DFT results

Task: estimate the PBEsol result for orthorhombic Ir1 Pd1 Si1 (Amm2, No. 38).
Answer: theoretical band gap 0.00 eV

Q: What does PBE+U give for β-Mn2V2O7 (C2/m, No. 12) ((100) in-plane biaxial strain of +1%)?
A: The theoretical band gap is 1.38 eV.
In the lab, unstrained Mn2V2O7 (beta, monoclinic thortveitite-like, C2/m) shows a band gap of 1.75 eV (powder, UV-vis diffuse reflectance).

Q: What does PBEsol give for monoclinic Pt1 Se4 W1 (P2/m, No. 10)?
A: The theoretical band gap is 0.00 eV.

Q: What does HSE06@PBE give for trigonal Bi4 Ge1 Te7 (P-3m1, No. 164) ((0001) in-plane biaxial strain of +1%) (remark: doubtful: the step to a band edge, which was taken from another method's bands, may not hold here)?
A: The theoretical band gap is 0.59 eV.
Experimentally, unstrained Bi4 Ge1 Te7 (layered, alternating Bi2Te3 quintuple and GeBi2Te4 septuple layers, PbBi4Te7 type, P-3m1) has a band gap of 0.17 eV (single crystal, 23 K, ARPES).

Task: estimate the HSE03 result for Ge7Sn (P3m1) (-3% biaxial strain in the (0001) plane).
Answer: theoretical band gap 0.00 eV
Experimentally, Ge7Sn (alloy, Fd-3m) has a band gap of 0.44 eV (film, 295 K, micro-photoluminescence peak of the direct band-edge emission).

Task: estimate the HSE06@PBE result for orthorhombic Li2 O3 Si1 (Cmc21, No. 36) (-2.4% equibiaxial strain in (100), other strain components zero).
Answer: theoretical band gap 7.59 eV

Q: What does LDA give for monoclinic Mo4 Se3 Te5 (Pm, No. 6)?
A: The theoretical band gap is 0.61 eV.

Q: What does B3PW91 give for trigonal Cd2 Hg2 S3 Se1 (P3m1, No. 156) ((11-20) in-plane biaxial strain of -1%)?
A: The theoretical band gap is 0.84 eV.